DFT results

With PET-MAD-S 1.6 (machine-learned potential), we obtain for Ag₆STeCl₂ (C2, #5) (remark: doubtful: it relaxed to a cell whose proportions differ from the given one's by over 8%; without LO-TO splitting) a highest Γ-point phonon frequency of 293 1/cm. Experimentally, unstrained CuInO2 (3-layer polytype, R-3m) has a highest zone-centre phonon of 678 cm⁻¹ (powder, Raman). With vdW-DF-cx, we obtain for 2H-CuInO2 (P63/mmc) (+1.2% shear strain between [11-20] and [0001]) (remark: without LO-TO splitting) a highest Γ-point phonon frequency of 694 1/cm. Calculations on omeiite (OsAs₂) (Pnnm, #58) with PBE (remark: without LO-TO splitting) yield a highest Γ-point phonon frequency of 312 1/cm. With PBE, we obtain for a 2D sheet of ZrSSe (remark: without LO-TO splitting) a highest Γ-point phonon frequency of 311 1/cm. With vdW-DF-cx, we obtain for ordered NaMg₀.₅Hg₀.₅ (P6₃/mmc, #194) (remark: without LO-TO splitting) a highest Γ-point phonon frequency of 240 1/cm. In experiments on Se (P3221), the highest zone-centre phonon is 29.5 meV (trigonal, A1 mode, Raman). With r²SCAN+rVV10, we obtain for t-selenium (remark: without LO-TO splitting) a highest Γ-point phonon frequency of 230 1/cm. Calculations on Ti₄C₃N (Pm3̄m, #221) ([001] axis strained uniaxially by +3%) with r2SCAN (remark: without LO-TO splitting) yield a highest Γ-point phonon frequency of 624 1/cm. With PET-OMat-S (machine-learned potential), we obtain for TaNbC2 (P4/mmm) (remark: without LO-TO splitting) a highest Γ-point phonon frequency of 573 1/cm. With LDA, we obtain for NaTlCl₃ (Fm3̄m, #225) (remark: without LO-TO splitting) a highest Γ-point phonon frequency of 254 1/cm. Calculations on Al₅GaP₆ (P31m, #157) (-1.6% (0001) biaxial strain) with r²SCAN+D3(BJ)-ATM (remark: without LO-TO splitting) yield a highest Γ-point phonon frequency of 465 1/cm. With MACE-MPA-0 (machine-learned potential), we obtain for Sr₂TiNbO₆ (P4/mmm, #123) (remark: without LO-TO splitting) a highest Γ-point phonon frequency of 643 1/cm. In experiments on unstrained In0.5Ga0.5P (alloy, F-43m), the highest zone-centre phonon is 372 cm⁻¹ (infrared transmission). Calculations on ordered In₀.₅Ga₀.₅P (P3m1, #156) (+0.8% (0001) biaxial strain) with PET-OMat-S (machine-learned potential) (remark: without LO-TO splitting) yield a highest Γ-point phonon frequency of 338 1/cm. Calculations on ordered In₀.₅Al₀.₅N (R3̄m, #166) (cell parameters taken from ScAlN₂) with PBE (remark: without LO-TO splitting) yield a highest Γ-point phonon frequency of 654 1/cm. Calculations on AlB2-type niobium diboride ([0001] axis strained uniaxially by -2%) with r2SCAN (remark: without LO-TO splitting) yield a highest Γ-point phonon frequency of 780 1/cm. Calculations on WMoAgAl5 (P4/mmm) with EAM (force field) (remark: without LO-TO splitting) yield a highest Γ-point phonon frequency of 265 1/cm. With PET-OMat-S (machine-learned potential), we obtain for Co₆ZrSnGe₅ (P6̄m2, #187) (remark: without LO-TO splitting) a highest Γ-point phonon frequency of 352 1/cm.